When C2N2 (dicyanogen) in Pbca (-2% (001) biaxial strain) is calculated with G0W0+BSE, the lowest direct exciton binding energy is 4.001 eV, the lowest bright exciton energy is 6.400 eV and the index of refraction n at a wavelength of 589 nm accounting for electron-hole attraction is 1.545. Experimentally, C2N2 (Pbca) has a refractive index of 1.462 (film, at 670 nm, 100 K, two-laser interferometry).
When Kr (krypton) in Fm-3m (P = 2 GPa) is calculated with HSE06+BSE, the lowest direct exciton binding energy is 1.207 eV, the lowest bright exciton energy is 7.645 eV and the index of refraction n at a wavelength of 589 nm accounting for electron-hole attraction is 1.627. Experiment gives Kr (solid, Fm-3m) at ambient pressure an exciton binding energy of 1.5 eV (Frenkel exciton, gap minus lowest exciton energy) and a refractive index of 1.346 (at 546.1 nm, solid at the triple point).